Compound; Space group; Theory; ΔH_f [eV atom⁻¹]; measured
Re2O7; P2_12_12_1, orthorhombic; r2SCAN; -1.64; formation enthalpy -1240 kJ/mol, or -1.428 eV per atom
KIr2ZnGe2; P4/nmm, tetragonal; r²SCAN+rVV10; -0.10; -
K2SeS4; P-4; HSE06+D3; -0.53; -
BaPdSe2; Cmcm; r²SCANh; -1.43; -
K4Cu2Te2S; C2/c, monoclinic; r²SCANh; -0.93; -
BeNiF6; Pbca, orthorhombic; r²SCAN+rVV10; -2.30; -
BaTaReO7; R-3, rhombohedral; r2SCAN; -2.64; -
GaSe; P-62c; r²SCAN+rVV10; -0.67; GaSe (phase not stated): formation enthalpy -146.4 kJ/mol, or -0.7587 eV/atom (298 K)